CsTa3O12Se2 (space group P-3m1, no. 164), at the r2SCAN geometry by DD-r²SCANH with spin-orbit coupling -> calculated minimum direct band gap 5.28 eV
Sr2Nb2O7 (space group Cmc21) by LDA (remark: of the electrons alone, at long wavelengths) -> optical refractive index 2.21, double refraction 0.133; vs lab value: refractive index 2.17 (at 589 nm, greatest principal value)
hP12-WB2 (space group P63/mmc) by r2SCAN -> elastic stiffness coefficient c33 716 GPa, elastic stiffness coefficient c44 242 GPa, elastic stiffness coefficient c66 238 GPa
CsInCl3 (space group I4/m) by r²SCAN+D4 -> mean atomic volume 31.9 Å³ per atom
InTbO3 (space group P63cm, no. 185) by RPBE -> mean atomic volume 14.9 Å³ per atom; vs lab value: volume 14.14 Å³/atom (273 K, diffraction)
Nb2SnC MAX phase (space group P63/mmc) by BLYP -> cell parameter a 3.337 Å, unit cell dimension c 13.942 Å; vs lab value: a = 3.227, c = 13.874 Å (synchrotron powder X-ray diffraction)
MAX-phase GaTi2N by PBEsol -> polycrystalline shear modulus G 118 GPa, orientation-averaged Young's modulus 287 GPa, Poisson's ratio of a randomly oriented polycrystal 0.221, elastic stiffness coefficient c11 323 GPa, elastic stiffness coefficient c12 87.2 GPa, elastic stiffness coefficient c13 106 GPa
A15 GaCr3 (space group Pm-3n, no. 223) by PBE+D3 -> formation enthalpy -0.07 eV/atom; vs lab value: formation enthalpy -47.2 kJ/mol (powder, 298 K, direct synthesis calorimetry)
BaV2O8Se (space group Pnma, no. 62) by PBEsol -> cell parameter a 13.945 Å, b lattice parameter 5.356 Å, unit cell dimension c 8.966 Å; vs lab value: a = 13.929, b = 5.379, c = 8.985 Å (296 K, diffraction, on the paper's own axes)
NbSbO4 (space group Pna21) by r²SCAN+rVV10 -> binding energy per atom relative to free atoms 5.84 eV/atom
hexagonal La2O2S (space group P-3m1, no. 164) by PBE0 -> formation enthalpy -3.37 eV/atom; vs lab value: formation enthalpy -1724 kJ/mol (powder, average of compiled experimental values)
Ti2CS MAX phase by HSE06+D3 -> bulk modulus B0 220 GPa; vs lab value: bulk modulus 145 GPa (sound velocities)
calcite-type MnCO3 by PBE+U (remark: in its own antiferromagnetic order) -> net spin moment 0.00 μB per atom
beta-Na2S2 by MS2 -> mean atomic volume 21.8 Å³ per atom; vs lab value: Na2S2 (R-3m): volume 26.23 Å³/atom (diffraction)
GaDy4SbS9 (space group Aea2, no. 41) by HSE06 -> mean atomic volume 21.9 Å³ per atom; vs lab value: volume 21.73 Å³/atom (293 K, diffraction)
zircon-type LuVO4 (space group I41/amd) by vdW-DF3-opt2 -> formation enthalpy -3.17 eV/atom
inverse spinel CuFe2O4 (space group Imma) by r²SCAN0 -> site-resolved spin magnetic moment of Cu 0.77 μ_B, site-resolved spin magnetic moment of Fe 4.07 μ_B
pyrite-type OsSe2 by r²SCAN0 -> calculated band-gap energy 1.62 eV
B1 PbSe by B3LYP (remark: of the electrons alone, at long wavelengths) -> optical refractive index 3.82, double refraction 0.000; vs lab value: refractive index 4.75 (at 10000 nm, 300 K)
MnCoNiLi3O6 (space group C2, no. 5) by PBE (remark: the highest polar mode's) -> νTO(Γ) 564 cm^-1
galena (PbS) (space group Fm-3m, no. 225), geometry: r2SCAN-rVV10 by CAM-B3LYP -> calculated minimum direct band gap 3.13 eV; vs lab value: smallest direct gap 0.41 eV (rocksalt, 300 K)
GdB6 (space group Pm-3m, no. 221) by B3LYP -> calculated band-gap energy 0.00 eV
full-Heusler SnMnNi2 by r2SCAN -> binding energy per atom relative to free atoms 4.16 eV/atom
galenobismutite (Bi2PbS4) by r2SCAN -> polycrystalline shear modulus G 19.4 GPa, orientation-averaged Young's modulus 48.9 GPa, Poisson's ratio of a randomly oriented polycrystal 0.259, elastic stiffness coefficient c11 42.6 GPa, elastic stiffness coefficient c12 20.2 GPa, elastic stiffness coefficient c13 5.2 GPa